Simulation summary

- As1 La1 O1 Rh1 (No. 129), (100) surface, slab thickness = 8.2 Å: r2SCAN surface formation energy 1.02 J m-2
- Sc5Ti3N8 (R-3m): HSE06 DOS within ~0.4 eV of EF 0.206 states/eV per atom
- C4 Mo1 Si1 Ti2 (No. 156), B atom occupying a C lattice site (B_C) (next to 1 Si and 3 Ti), substituted fraction x = 1/16: LAK (remark: doubtful: it includes the strain energy of another functional's geometry) ΔE_sub 2.11 eV
- ordered BeSe₀.₅Te₀.₅ (No. 122), (110) surface, slab thickness = 9.5 Å: HSE03 ionization potential (IP) 6.03 eV
- Ba4 Mo2 O7 S1 (No. 12): PET-MAD-S 1.6 (machine-learned potential) bulk modulus B 110 GPa
- Ga2 Hg1 Se3 Te1 (No. 1), neutral Se antisite on the Hg site (Se_Hg), 35-atom cell, μi = μi(pure element): r²SCAN+D3(BJ)-ATM (remark: doubtful: it includes the strain energy of another functional's geometry) energy of formation 1.74 eV
- Au1 Bi1 Cs2 (No. 63), neutral Bi monovacancy (V_Bi), 32-atom cell, μi = μi(pure element): PBEsol (remark: doubtful) energy of formation 2.09 eV
- cubic BaFeO3 (Pm-3m), Se substituting for O, 8.33% Se: r2SCAN DOS within ~0.4 eV of EF 0.255 states/eV per atom, spin polarization near EF 18.07 %, total magnetization of the cell 16.09 μ_B, largest atomic spin magnetic moment 3.369 μ_B
- BiCrF6 (R-3), neutral Bi-on-Cr antisite, 32-atom cell, from the pure elements: r²SCAN-L (remark: doubtful: it includes the strain energy of another functional's geometry) energy of formation 1.91 eV
- As1 S1 Sc1 (No. 129), neutral S monovacancy (V_S), periodic cell with 48 atoms: SOGGA11 (remark: doubtful: the moment doesn't fit the electron count, so bands are partly filled on this k-mesh) total magnetization of the cell 1.146 μ_B, largest atomic spin magnetic moment 0.089 μ_B
- AgInSe2 (R-3m), W substituting for In, 1 in 7: HSE06 calculated HOMO-LUMO energy gap ΔEHL 0.000 eV
- Sc1 Sn1 Te1 (No. 129): PBEsol heat of formation -0.84 eV/atom
- Ag2 Pd1 Y3 (No. 123): r²SCAN+SOC mean atomic volume 23.0 A^3/atom
- Mg3 Zr4 (No. 176), (0001) surface, slab thickness = 7.5 Å: mBEEF WF 3.97 eV
- Co5 Mn1 (No. 123), (110) surface, slab thickness = 6.9 Å: r2SCAN spin polarization near EF -64.20 %, largest atomic spin magnetic moment 4.105 μ_B
- Cd5 S6 Zn1 (No. 6), Li atom occupying a Cd lattice site (Li_Cd) (site 1 of 5), substituted fraction x = 1/20: LDA (remark: doubtful: it includes the strain energy of another functional's geometry) ΔE_sub -0.06 eV
- ordered HfS₁.₂Se₀.₈ (No. 12), freestanding sheet, 1 ML: rVV10 electron affinity χ 5.13 eV
- AlSe (P63mc), sheet, 2 layers: PET-MAD-S 1.6+D3(BJ) (machine-learned potential) cleavage energy Ecl 0.26 J m-2
- Pd4 Sb4 Sr3 (No. 47): r2SCAN unit-cell edge length a 4.512 Å, lattice constant b 4.631 Å, length of lattice vector c 13.44 Å
- In4GaAs3Sb2 (R3m), (11-20) surface, 8.7 Å film: LDA (remark: doubtful: it includes the strain energy of another functional's geometry) surface formation energy 0.51 J m-2
- Co1 Ir1 (No. 62), (100) surface, slab thickness = 9.1 Å: r2SCAN average nearest-neighbor distance ⟨dNN⟩ 2.555 Å, distance between the top and bottom atomic planes of the slab 7.432 Å, shortest interatomic distance 2.517 Å
- La3Au3As2PH3 (R3): HSE06 (remark: doubtful: it includes the strain energy of another functional's geometry) formation energy referenced to the P3m1 phases of LaAuAsH and LaAuPH -2.023 meV atom⁻¹
- Pt (No. 194): TM DOS within ~0.4 eV of EF 1.541 states/eV per atom
- ordered WS₁.₅Te₀.₅, Se atom occupying a S lattice site (Se_S) (site 2 of 3) in a sheet, 8.33% Se-doped: r2SCAN (remark: doubtful) electron affinity χ 4.38 eV
- ordered ZrW₀.₅Mo₀.₅S₄ (No. 6): rVV10 DOS within ~0.4 eV of EF 0.603 states/eV per atom
- MgLaCu2 (P63/mmc): r2SCAN mean atomic volume 20.9 A^3/atom
- Cu1 Se3 Sr1 Y1 (No. 11): r2SCAN effective mass of electrons 0.50 m_0
- Ag1 Cl6 K1 Ru1 (No. 149), neutral K interstitial (Kᵢ), periodic cell with 27 atoms: r2SCAN maximum displacement of a host atom from its unrelaxed position 0.442 Å
- KLaS2 (R-3m): HISS+SOC calculated band-gap energy 3.85 eV [experiment: KLaS2 (R-3m): band gap 3.82 eV (doped, band edge in photoluminescence excitation)]
- beta-InSe, Mn atom occupying an In lattice site (Mn_In), substituted fraction x = 1/16: HSE06+D3(BJ) (remark: doubtful: it includes the strain energy of another functional's geometry) ΔE_sub 0.28 eV
- Ag1 Ga2 Li1 S4 (No. 82): optB88-vdW heat of formation -0.91 eV/atom
- C3 Ge6 Si5 (No. 8), B atom occupying a C lattice site (B_C) (next to 4 Ge), substituted fraction x = 1/6: LDA (remark: doubtful: it includes the strain energy of another functional's geometry) ΔE_sub -1.24 eV